In7GaO12 in C2/c / r²SCAN / mean linear thermal expansion at 300 K 7.0 ppm/K / mean linear thermal expansion from 300 to 1000 K 8.3 ppm/K / fully quasi harmonic thermal expansion at 300 K 7.2 ppm/K / mean Gruneisen parameter at 300 K 1.37 / thermal pressure at 300 K 3.5 MPa/K / zero point swelling 0.68 % of volume
bixbyite Y2O3 / r²SCAN / mean linear thermal expansion at 300 K 6.5 ppm/K / mean linear thermal expansion from 300 to 1000 K 7.7 ppm/K / fully quasi harmonic thermal expansion at 300 K 6.7 ppm/K / mean Gruneisen parameter at 300 K 1.28 / thermal pressure at 300 K 2.9 MPa/K / zero point swelling 0.61 % of volume [experiment: linear thermal expansion coefficient = 7.3 10⁻⁶/K (293 K), Grüneisen parameter = 1.09 (bcc, high-temperature value, thermal expansion)]
Gd3GaO6 in Cmc21 / r²SCAN / mean linear thermal expansion at 300 K 8.2 ppm/K / mean linear thermal expansion from 300 to 1000 K 9.3 ppm/K / fully quasi harmonic thermal expansion at 300 K 8.5 ppm/K / mean Gruneisen parameter at 300 K 1.45 / thermal pressure at 300 K 3.5 MPa/K / zero point swelling 0.61 % of volume [experiment: linear thermal expansion coefficient = 9.76 10⁻⁶/K (polycrystal, 298 to 1273 K, high-temperature X-ray diffraction)]
Cu2HgSiS4 in I-42m / r²SCAN / mean linear thermal expansion at 300 K 10.2 ppm/K / mean linear thermal expansion from 300 to 1000 K 11.1 ppm/K / fully quasi harmonic thermal expansion at 300 K 10.7 ppm/K / mean Gruneisen parameter at 300 K 1.25 / thermal pressure at 300 K 2.4 MPa/K / zero point swelling 0.61 % of volume
ZnAl2O4 spinel / r²SCAN / mean linear thermal expansion at 300 K 5.7 ppm/K / mean linear thermal expansion from 300 to 1000 K 7.7 ppm/K / fully quasi harmonic thermal expansion at 300 K 5.8 ppm/K / mean Gruneisen parameter at 300 K 1.20 / thermal pressure at 300 K 3.5 MPa/K / zero point swelling 0.89 % of volume [experiment: linear thermal expansion coefficient = 8.94 10⁻⁶/K (298 to 1473 K), Grüneisen parameter = 1.39 (spinel, powder, X-ray diffraction)]
ordered inverse spinel Zn2SnO4 in P4122 / r²SCAN / mean linear thermal expansion at 300 K 7.1 ppm/K / mean linear thermal expansion from 300 to 1000 K 8.5 ppm/K / fully quasi harmonic thermal expansion at 300 K 7.3 ppm/K / mean Gruneisen parameter at 300 K 1.22 / thermal pressure at 300 K 3.4 MPa/K / zero point swelling 0.71 % of volume
V5Se4 in C2/m / r²SCAN / mean linear thermal expansion at 300 K 13.1 ppm/K / fully quasi harmonic thermal expansion at 300 K 13.9 ppm/K / electrons part of thermal expansion -0.1 ppm/K / mean Gruneisen parameter at 300 K 1.10 / thermal pressure at 300 K 2.3 MPa/K / zero point swelling 0.57 % of volume
tetragonal Cu2CdGeSe4 / r²SCAN / mean linear thermal expansion at 300 K 9.6 ppm/K / mean linear thermal expansion from 300 to 1000 K 10.1 ppm/K / fully quasi harmonic thermal expansion at 300 K 10.1 ppm/K / mean Gruneisen parameter at 300 K 1.06 / thermal pressure at 300 K 1.8 MPa/K / zero point swelling 0.44 % of volume
hexagonal Sb2Te in P-3m1 / r2SCAN+rVV10 / mean linear thermal expansion at 300 K 14.7 ppm/K / fully quasi harmonic thermal expansion at 300 K 18.1 ppm/K / electrons part of thermal expansion -0.1 ppm/K / mean Gruneisen parameter at 300 K 1.07 / thermal pressure at 300 K 1.4 MPa/K / zero point swelling 0.23 % of volume